Within HSE06, YNiHgSn2 (I-4m2) (remark: without LO-TO splitting) is found to have a highest optical phonon frequency at Γ of 214 cm⁻¹.

Within PBEsol, Mo2TaVC2 (Cm) (cell parameters taken from Ti2TaVC2) is found to have a nearest-neighbor distance averaged over all atoms of 2.082 Å and a mean distance between the molybdenum site and the 3 closest atoms of 2.105 Å.

Within HSE12, Ni2AuSn2 (P3m1) (pressurized to 3 GPa) is found to have a volume of 16 Å^3/atom.

InAsS3Se (P1) was studied in MGGAC, where its CBM effective mass equals 0.81 mₑ.

ordered PbSe0.8Te0.2 (R-3m) was studied in PBEsol (remark: without LO-TO splitting), where its highest optical phonon frequency at Γ equals 144 cm⁻¹.

RbScSbH (P3m1) was studied in WC, where its volume equals 30 Å^3/atom.

TaW4 (R-3m) was studied in r²SCAN, where its formation energy equals -0.1 eV per atom.

NaCa2SbO (P4/mmm) was studied in PET-OMAD-S+D3(BJ) (machine-learned potential) (remark: without LO-TO splitting), where its highest optical phonon frequency at Γ equals 400 cm⁻¹.

ordered Sn0.25Ge0.625Si0.125 (P3m1) was studied in GFN1-xTB (tight binding), where its lowest Γ-point phonon frequency excluding acoustic modes (imaginary reported as negative) equals 30.09 cm⁻¹.

Cd5S3Te2 (I-4m2) was studied in LDA, where its lowest Γ-point phonon frequency excluding acoustic modes (imaginary reported as negative) equals 24.50 cm⁻¹.

Within HSE06, Cd3BeSeTe3 (Pmm2) is found to have a formation energy of -0.6 eV per atom.

Within PBEsol, LiMgSeCl (R3m) is found to have a formation energy of -1.5 eV per atom.

Cd3Zn3S2Se4 (Cm) was studied in PBEsol, where its transverse acoustic velocity vT in polycrystalline form equals 2.010 km s⁻¹ and its Debye characteristic temperature from elastic data equals 233.0 K.

Measurements on unstrained GaTe (monoclinic layered, C2/m) find a highest zone-centre phonon of 280 cm⁻¹ (300 K, Raman spectroscopy). Within rVV10, gallium(II) telluride (GaTe) (R-3m) (uniaxial [11-20] strain of -1.5%) (remark: without LO-TO splitting) is found to have a highest optical phonon frequency at Γ of 268 cm⁻¹.

Pd4Pt4Ag (I4/mmm) was studied in SevenNet-l3i5 (machine-learned potential), where its Debye characteristic temperature from elastic data equals 246.2 K.

zinc(II) oxide (ZnO) (R3m) (uniaxially strained by +4.5% along [0001], zero transverse strain) was studied in PBEsol+D3(BJ), where its strain energy equals 15.45 meV/atom and its uniaxial stress (+ tensile, − compressive) equals 9.328 GPa.

Within LAK, MoCo2Au2 (P-3m1) is found to have an average DOS within approximately ±0.2 eV of the Fermi level of 0.711 states/eV per atom, a degree of spin polarisation around EF of -31.37 % and a largest single-site spin moment (m_max) of 1.983 μ_B.

Within HISS+SOC, NiSe2 (P-3m1) (+2.4% biaxial strain in the (0001) plane, other dimensions held) is found to have a calculated energy gap of 0.0 eV.

Within SCAN, HfRuCu4 (F-43m) is found to have a volume of 13 Å^3/atom.

Within AM05, Mg2InHf3Ir6 (Immm) is found to have an average DOS within approximately ±0.4 eV of the Fermi level of 0.273 states/eV per atom.

FeInAl2 (I4/mmm) was studied in LDA, where its average DOS within approximately ±0.2 eV of the Fermi level equals 0.731 states/eV per atom, its mean carrier speed at the Fermi energy equals 2.826 10⁵ m/s and its largest single-site spin moment (m_max) equals 0.031 μ_B.

CsH2I (Pmmn) was studied in HISS, where its calculated smallest direct gap equals 5.851 eV.

Al2Tl2SSe3 (P3m1) was studied in PBEsol, where its lowest Γ-point phonon frequency excluding acoustic modes (imaginary reported as negative) equals 32.13 cm⁻¹.

Experiment gives unstrained AlSb (F-43m) a highest zone-centre phonon of 319 cm⁻¹ (infrared reststrahlen reflectivity). AlSb (F-43m) (+1.5% shear strain between [110] and [001]) was studied in LDA (remark: without LO-TO splitting), where its highest optical phonon frequency at Γ equals 318 cm⁻¹.